{"compound": "Bi2CuKO6", "space_group": "R32", "method": "PBEsol", "max. atomic spin moment m_s [μ_B]": 0.000}
{"compound": "TaZrC2", "space_group": "P4/mmm", "system": "neutral interstitial oxygen atom, 32-atom cell, from the pure elements", "method": "LAK", "remark": "doubtful: it includes the strain energy of another functional's geometry", "E_form [eV]": 1.72}
{"compound": "hexagonal ZnSe(10-10) slab", "system": "10.5 Å film", "method": "PBEsol", "electron affinity χ [eV]": 4.14, "lab value": "ZnSe (F-43m): electron affinity = 4.09 eV (300 K)"}
{"compound": "MnSe2", "space_group": "Pa-3", "method": "LDA", "remark": "not the ground state", "average DOS within approximately ±0.4 eV of the Fermi level [states/eV per atom]": 0.838, "spin polarization near the Fermi level [%]": -86.48, "max. atomic spin moment m_s [μ_B]": 1.194, "lab value": "MnSe2 (pyrite, Pa-3): ordered moment = 5 μB (for Mn)"}
{"compound": "NiB", "space_group": "Cmcm", "method": "PBEsol", "average volume per atom [Å3/atom]": 7.9, "lab value": "volume = 8.02 Å³/atom (diffraction)"}
{"compound": "AlIn4As2P2Sb", "space_group": "C2", "method": "GW (G0W0@PBE)", "calculated band gap [eV]": 0.92}
{"compound": "GeSi5N8", "space_group": "I-4", "system": "neutral interstitial hydrogen atom, 28-atom cell, from the pure elements", "method": "WC", "remark": "doubtful: it includes the strain energy of another functional's geometry", "E_form [eV]": 2.36}
{"compound": "Ni2LaP2", "space_group": "I4/mmm", "method": "LDA", "average volume per atom [Å3/atom]": 14.7, "lab value": "volume = 15.47 Å³/atom (diffraction)"}
{"compound": "Pb5CdTe6", "space_group": "P-1", "system": "neutral Te-on-Pb antisite (site 2 of 3), 24-atom cell", "method": "LDA", "calculated largest energy gap near the Fermi level [eV]": 0.410, "calculated gap between the highest occupied and lowest unoccupied levels [eV]": 0.410}
{"compound": "α-CdSO4", "space_group": "Pmn21", "system": "(100) surface, 6.6 Å film", "method": "PW91", "electron affinity χ [eV]": 4.80}
{"compound": "B3 BeSe", "method": "PBE", "unit-cell parameter a [Å]": 5.178, "mass density [g/cm³]": 4.210, "mean nearest-neighbour (NN) spacing [Å]": 2.242, "average distance between Se and its 4 nearest neighbours [Å]": 2.242, "lab value": "a = 5.11 Å (zincblende), density = 4.315 g/cm³ (sphalerite)"}
{"compound": "Mn2P", "space_group": "P-62m", "method": "PBEsol", "average DOS within approximately ±0.2 eV of the Fermi level [states/eV per atom]": 0.882, "spin polarization near the Fermi level [%]": 40.03, "max. atomic spin moment m_s [μ_B]": 2.451, "lab value": "ordered moment = 0.02 μB (hexagonal, for Mn, 4.2 K, Mn I site)"}
{"compound": "CuNiCo(100) slab", "space_group": "I4mm", "system": "4.9 Å film", "method": "MACE-MPA-0 (machine-learned potential)", "γ_surf [J m⁻²]": 2.04}
{"compound": "SnSiGe2", "space_group": "R3m", "method": "PBE", "unit-cell parameter a [Å]": 4.176, "unit-cell edge length c [Å]": 20.53, "mass density [g/cm³]": 4.693, "mean nearest-neighbour (NN) spacing [Å]": 2.494, "minimum pair distance r_min (H atoms omitted) [Å]": 2.421}
{"compound": "CdIn3", "space_group": "P63/mmc", "system": "(0001) surface, 5.4 Å film", "method": "PBEsol", "remark": "doubtful", "total DOS at the Fermi energy [states/eV per atom]": 0.333}
{"compound": "SnZrPbBaO6", "space_group": "Pmm2", "method": "SevenNet-0 (machine-learned potential)", "average volume per atom [Å3/atom]": 14.9}
{"compound": "GaScO3(100) slab", "space_group": "C2/m", "system": "12.5 Å film", "method": "PBEsol", "γ_surf [J m⁻²]": 0.61}
{"compound": "Al3Ga2P2As3", "space_group": "Imm2", "method": "PBE", "unit-cell parameter a [Å]": 3.992, "cell parameter along the b axis [Å]": 19.95, "unit-cell edge length c [Å]": 5.643, "mass density [g/cm³]": 3.748, "mean nearest-neighbour (NN) spacing [Å]": 2.420, "minimum distance between any two atoms [Å]": 2.395}
{"compound": "Zn3CdSe2Te2", "space_group": "Cmm2", "method": "PET-OMAD-S (machine-learned potential)", "shear modulus (VRH average) [GPa]": 21.37, "VRH Young's modulus [GPa]": 56.35}
{"compound": "Y2GaAlO6", "space_group": "R3", "system": "Hf substituting for Y (site 1 of 2), 1 in 8", "method": "PBE+rVV10L", "calculated largest energy gap near the Fermi level [eV]": 3.909, "calculated gap between the highest occupied and lowest unoccupied levels [eV]": 0.193}
{"compound": "InAlGaLi3O6", "space_group": "Cm", "method": "HSE06@PBE", "calculated band gap [eV]": 4.99}
{"compound": "AlInN2(100) slab", "space_group": "Pna2_1", "system": "8.6 Å film", "method": "LDA", "calculated band gap [eV]": 1.11, "lab value": "Al0.5In0.5N (alloy, wurtzite, P63mc): optical gap = 2.56 eV (film, sputtered on sapphire, degenerate n-type 10^20-10^21 cm-3, Burstein-Moss shifted)"}
{"compound": "FeNiB", "space_group": "Ima2", "system": "(010) surface, 10.0 Å film", "method": "LDA", "average DOS within approximately ±0.2 eV of the Fermi level [states/eV per atom]": 0.908, "spin polarization near the Fermi level [%]": -42.51, "max. atomic spin moment m_s [μ_B]": 2.470}
{"compound": "InAg(100) slab", "space_group": "C2/m", "system": "12.0 Å film", "method": "PBE", "remark": "doubtful", "average DOS within approximately ±0.2 eV of the Fermi level [states/eV per atom]": 0.348}
{"compound": "L10 PdCo", "method": "PBE", "remark": "doubtful: it includes the strain energy of another functional's geometry", "ΔH_mix from the Fm-3m end members Pd and Co [meV/atom]": 77.61}
{"compound": "Mo3Cr3Si2", "space_group": "R32", "method": "r2SCAN", "average DOS within approximately ±0.4 eV of the Fermi level [states/eV per atom]": 0.610}
{"compound": "C49 TiSi2", "space_group": "Cmcm", "system": "(001) surface, 7.2 Å film", "method": "PBE", "mean nearest-neighbour (NN) spacing [Å]": 2.466, "film thickness (nucleus to nucleus) [Å]": 5.575, "minimum distance between any two atoms [Å]": 2.375}
{"compound": "ZrTa4C5", "space_group": "Immm", "system": "(010) surface, 6.8 Å film", "method": "PET-OMAD-S (machine-learned potential)", "γ_surf [J m⁻²]": 1.71}
{"compound": "Al2S3", "space_group": "Cc", "system": "chlorine at the sulfur position (site 3 of 3), 1 in 18", "method": "r2SCAN", "calculated largest energy gap near the Fermi level [eV]": 1.674, "calculated gap between the highest occupied and lowest unoccupied levels [eV]": 0.805, "lab value": "undoped Al2S3 (α, P61): band gap = 4.1 eV (300 K)"}
{"compound": "Li4NF(001) slab", "space_group": "I4_1/a", "system": "4.9 Å film", "method": "HSE06", "IP [eV]": 3.01}
{"compound": "NbC(110) slab", "space_group": "F-43m", "system": "8.6 Å film", "method": "PW91", "average DOS within approximately ±0.2 eV of the Fermi level [states/eV per atom]": 0.402}
{"compound": "rutile SnO2", "space_group": "P4_2/mnm", "system": "neutral interstitial fluorine atom, 24-atom cell", "method": "mBJ", "net μ_spin per cell [μ_B]": 1, "max. atomic spin moment m_s [μ_B]": 0.418}